Calculated properties

When Ga5AlNSb5 (space group Cm) is calculated with SevenNet-0 (machine-learned potential), the volume per atom is 27.2 Å³/atom.

When TiW2 (space group Cmmm) (+0.75% biaxial strain in the (001) plane) is calculated with PBE, the volume per atom is 16.2 Å³/atom.

When SrTiO3 (Pm-3m) is measured, the volume is 11.91 Å³/atom (diffraction). We ran PBEsol on cubic strontium titanium oxide and found that its volume per atom is 11.9 Å³/atom.

As measured, HfSiO4 (I41/amd) has a volume of 10.73 Å³/atom (diffraction). We ran PBEsol on hafnium orthosilicate (space group C2, No. 5) and found that its volume per atom is 22.9 Å³/atom.

Measurements on ZrO2 (Fm-3m) find a volume of 10.99 Å³/atom (diffraction). We ran LAK on cubic zirconium oxide and found that its volume per atom is 11.3 Å³/atom.

When CdHg₃STe₃ (space group Pmm2, No. 25) is calculated with PBE, the volume per atom is 34.1 Å³/atom.

When CaZrNi4Ge4 (space group C2/m) (-1% biaxial strain in the (100) plane) is calculated with PET-OMat-S (machine-learned potential), the volume per atom is 15.6 Å³/atom.

We ran PET-OMat-S (machine-learned potential) on barium tin titanium oxide (Ba₂SnTiO₆) (space group Amm2, No. 38) (+3% [010] uniaxial strain) and found that its volume per atom is 14.5 Å³/atom.